Computed values

HSE06 gives a 2D slab of VPtSe₄ a calculated widest gap near the Fermi level of 1.091 eV, a calculated gap between filled and empty levels of 1.091 eV and a largest spin moment on one atom of 1.287 μB.
B3LYP predicts that a neutral vacant Mg site (VMg) in BaMg₂S₃ (Immm, No. 71) (30-site supercell) (remark: doubtful: the moment doesn't fit the electron count, so bands are partly filled on this k-mesh) has a calculated widest gap near the Fermi level of 2.547 eV, a calculated gap between filled and empty levels of 0.000 eV, a net spin moment of the cell of 1.75 μB and a largest spin moment on one atom of 0.385 μB.
HSE06 predicts that Si-site Zn (ZnSi) in beta-YPS (C2/m, No. 12) (1 out of 6) has a calculated widest gap near the Fermi level of 3.890 eV, a calculated gap between filled and empty levels of 1.628 eV, a net spin moment of the cell of 2 μB and a largest spin moment on one atom of 0.823 μB.
HISS predicts that As substituting for Se in Cd2SeTe (Pmc21) (1 in 8) has a calculated widest gap near the Fermi level of 1.264 eV, a net spin moment of the cell of 1 μB and a largest spin moment on one atom of 0.270 μB.
PBEsol gives Ag-site Pt (PtAg) in Mg₂AgGaSe₄ (I-42m, No. 121) (1 out of 8) (remark: doubtful) a calculated widest gap near the Fermi level of 0.220 eV.
TASK predicts that I-site Br (BrI) in SrHI (strontium hydride iodide) (P4/nmm, No. 129) (with 25% bromine) has a calculated widest gap near the Fermi level of 5.174 eV and a calculated gap between filled and empty levels of 5.174 eV.
PBEsol+D3(BJ) gives Ga₄Al₃P₄As₃ (Imm2, No. 44) a calculated widest gap near the Fermi level of 1.089 eV and a calculated gap between filled and empty levels of 1.089 eV.
When LaVO4 (P21/c) is measured, the band gap is 3.4 eV (monoclinic monazite, powder, 300 K, diffuse reflectance). HSE06 predicts that LaVO4 (P21/c) has a calculated widest gap near the Fermi level of 5.157 eV and a calculated gap between filled and empty levels of 5.157 eV.
PBEsol gives a neutral vacant Li site (VLi) (next to 3 Li and 3 N) in Li₆NCl₃ (P-3m1, No. 164) (40-site supercell) a calculated widest gap near the Fermi level of 2.210 eV and a calculated gap between filled and empty levels of 0.000 eV.
DD-PBE0 gives a neutral vacant F site (Va_F) (next to 1 V) in Rb₂VF₄ (I4/mmm, No. 139) (28-site supercell) a calculated widest gap near the Fermi level of 3.188 eV, a calculated gap between filled and empty levels of 3.188 eV, a net spin moment of the cell of 1 μB and a largest spin moment on one atom of 2.532 μB.
HSE06 gives Ba-site Hf (HfBa) in Ba₂LaTaO₆ (R-3, No. 148) (1 out of 8) a calculated widest gap near the Fermi level of 4.086 eV and a calculated gap between filled and empty levels of 1.033 eV.
As measured, undoped NiMoO4 (C2/m) has a band gap of 2.2 eV. PBE0-1/3 gives Mo-site Pt (PtMo) (site 1 of 2) in α-nickel(II) molybdate (1 out of 4) (remark: doubtful) a calculated widest gap near the Fermi level of 1.837 eV and a calculated gap between filled and empty levels of 1.837 eV.
r2SCAN predicts that Sr₃SSe₂ (P-3m1, No. 164) has a calculated widest gap near the Fermi level of 2.689 eV and a calculated gap between filled and empty levels of 2.689 eV.
MS0 gives a neutral vacant Ca site (VCa) in CsRbCa₂Bi₂ (P4mm, No. 99) (24-site supercell) (remark: doubtful: the moment doesn't fit the electron count, so bands are partly filled on this k-mesh) a calculated widest gap near the Fermi level of 0.859 eV and a calculated gap between filled and empty levels of 0.000 eV.
When undoped Li2ZnGeS4 (β, monoclinic, Pc) is measured, the band gap is 3.49 eV. PBEsol gives Ge-site In (InGe) in Li₂ZnGeS₄ (Pc, No. 7) (1 out of 4) a calculated widest gap near the Fermi level of 2.485 eV and a calculated gap between filled and empty levels of 0.000 eV.
r2SCAN gives As-site Te (TeAs) in In₆P₃As₂Sb (P1, No. 1) (1 out of 6) a calculated widest gap near the Fermi level of 0.265 eV and a calculated gap between filled and empty levels of 0.000 eV.
HSE06 gives AgZn₂InTe₄ (I-42m, No. 121) a calculated widest gap near the Fermi level of 1.469 eV and a calculated gap between filled and empty levels of 1.469 eV.
HSE06 gives Zn-site Mg (MgZn) (site 6 of 6) in CuZn₃InS₅ (P1, No. 1) (1 out of 12) a calculated widest gap near the Fermi level of 2.217 eV and a calculated gap between filled and empty levels of 2.217 eV.
HSE06 gives the neutral Cu interstitial (Cuᵢ) in Cs₂TaOCl₅ (I4mm, No. 107) (36-site supercell) a calculated widest gap near the Fermi level of 3.563 eV and a calculated gap between filled and empty levels of 0.000 eV.
PBE0 predicts that a neutral Al-on-As antisite (site 1 of 4) in GaAl6As7 (I-4m2) (28-atom cell) (remark: doubtful: a hybrid seldom loses a moment, so this one has probably kept a false state from its start) has a calculated widest gap near the Fermi level of 0.724 eV, a calculated gap between filled and empty levels of 0.000 eV, a net spin moment of the cell of 0.000 μB and a largest spin moment on one atom of 0.000 μB.
r2SCAN+rVV10 gives Pb5CdSe3Te3 (P3m1) a calculated widest gap near the Fermi level of 0.778 eV and a calculated gap between filled and empty levels of 0.778 eV.
CAM-B3LYP predicts that MoS₂Cl₃ (P2₁/c, No. 14) has a calculated widest gap near the Fermi level of 5.133 eV and a calculated gap between filled and empty levels of 5.133 eV.
B3LYP predicts that Ge-site Ga (GaGe) in CuInGeO₄ (Cc, No. 9) (1 out of 4) (remark: doubtful: the run may have ended in a false, metastable or unconverged electronic or spin state) has a calculated widest gap near the Fermi level of 0.220 eV, a calculated gap between filled and empty levels of 0.000 eV and a largest spin moment on one atom of 0.442 μB.
Experimentally, MgSe (zincblende, F-43m) has a band gap of 4.0 eV. HSE06 gives rock-salt magnesium selenide a calculated widest gap near the Fermi level of 2.654 eV and a calculated gap between filled and empty levels of 2.654 eV.